1. YBiW<sub>2</sub>O<sub>9</sub> (C2/c, No. 15): r2SCAN mean atomic volume 15.7 A^3/atom
2. BaAc<sub>9</sub>Ge<sub>2</sub>Se<sub>8</sub> (P4/nmm, No. 129): r2SCAN mean atomic volume 32.8 A^3/atom
3. CaBi2O6 (P-31m): HSEsol mean atomic volume 14.3 A^3/atom
4. MgTi<sub>36</sub>InSi<sub>16</sub>N<sub>18</sub> (P-6m2, No. 187): r2SCAN mean atomic volume 12.4 A^3/atom
5. Hf<sub>3</sub>ZnC<sub>2</sub> (P6<sub>3</sub>/mmc, No. 194): r2SCAN mean atomic volume 15.2 A^3/atom
6. TaNbWOs (F-43m, No. 216): r2SCAN mean atomic volume 16.3 A^3/atom
7. CsSe<sub>4</sub>S<sub>5</sub> (P-1, No. 2): r2SCAN+rVV10 mean atomic volume 28.9 A^3/atom
8. W<sub>3</sub>Mo<sub>2</sub>O<sub>15</sub> (P2<sub>1</sub>/m, No. 11): r2SCAN+U+rVV10 mean atomic volume 12.2 A^3/atom
9. RbNaLu<sub>2</sub>O<sub>4</sub> (P6<sub>3</sub>/mmc, No. 194): r2SCAN mean atomic volume 14.6 A^3/atom
10. V<sub>5</sub>Ga<sub>3</sub>O (P6<sub>3</sub>/mcm, No. 193): r2SCAN mean atomic volume 13.1 A^3/atom
11. Be5TiN4 (Pmma): r2SCAN mean atomic volume 7.2 A^3/atom
12. Ho2Mn2O7 (Fd-3m): r2SCAN+U mean atomic volume 10.9 A^3/atom
13. LiTiW<sub>3</sub>Si<sub>8</sub>N<sub>16</sub> (P6<sub>3</sub>/mmc, No. 194): r2SCAN mean atomic volume 10.5 A^3/atom
14. CuTi27N21 (Cm): r2SCAN mean atomic volume 10.6 A^3/atom
15. ZnRh4O8 (Imm2): HSE06 mean atomic volume 11.8 A^3/atom
16. Sr3RhPt2Sn3 (P-62m): r2SCAN mean atomic volume 23.9 A^3/atom
17. TlAc<sub>3</sub>O<sub>3</sub> (C2/m, No. 12): r2SCAN+rVV10 mean atomic volume 24.9 A^3/atom
18. Zn2Ge3O8 (C2/c): r2SCAN mean atomic volume 10.7 A^3/atom [experiment: Zn2Ge3O8 (P4332): volume = 10.65 Å³/atom (diffraction)]
19. Sr<sub>4</sub>La<sub>2</sub>Fe<sub>2</sub>Ga<sub>2</sub>O<sub>13</sub> (Cmmm, No. 65): r2SCAN+U mean atomic volume 13.4 A^3/atom
20. Zn<sub>2</sub>Ti<sub>3</sub>Nb<sub>2</sub>N<sub>4</sub> (R-3m, No. 166): r2SCAN mean atomic volume 11.7 A^3/atom
21. Ca<sub>8</sub>PtGe<sub>15</sub>O<sub>40</sub> (P2, No. 3): r2SCANh mean atomic volume 10.8 A^3/atom
22. Nb<sub>4</sub>SbO<sub>8</sub>(PO<sub>4</sub>)<sub>3</sub> (P-4, No. 81): rev-vdW-DF2 mean atomic volume 12.3 A^3/atom
23. Hf<sub>3</sub>BO (Pnma, No. 62): r2SCAN mean atomic volume 14.3 A^3/atom
24. Cu<sub>4</sub>In<sub>3</sub>Si<sub>4</sub>BS<sub>16</sub> (P-4, No. 81): r2SCAN mean atomic volume 20.5 A^3/atom
25. Ba<sub>4</sub>Mo<sub>14</sub>N<sub>21</sub> (P-6, No. 174): r2SCAN mean atomic volume 12.3 A^3/atom
26. Al<sub>5</sub>C<sub>3</sub>N (P6<sub>3</sub>/mmc, No. 194): r2SCAN mean atomic volume 11.1 A^3/atom [experiment: Al5C3N (P63mc): volume = 11.22 Å³/atom (diffraction)]
27. Bi<sub>2</sub>OSe<sub>2</sub> (P4/nmm, No. 129): HSE06+D3 mean atomic volume 22.9 A^3/atom
28. Cu<sub>2</sub>FeS<sub>3</sub> (Cc, No. 9): r2SCAN mean atomic volume 17.8 A^3/atom
29. Mg<sub>3</sub>Zn<sub>5</sub>Mo<sub>8</sub>O<sub>31</sub>(O<sub>2</sub>) (Pm, No. 6): r2SCAN mean atomic volume 13.2 A^3/atom
30. GaAlCl<sub>6</sub> (P-31m, No. 162): r2SCAN+rVV10 mean atomic volume 22.6 A^3/atom
31. CoTeSe (P2<sub>1</sub>/c, No. 14): r2SCAN mean atomic volume 19.9 A^3/atom
32. Zr3Ni (I-42m): r2SCAN mean atomic volume 19.6 A^3/atom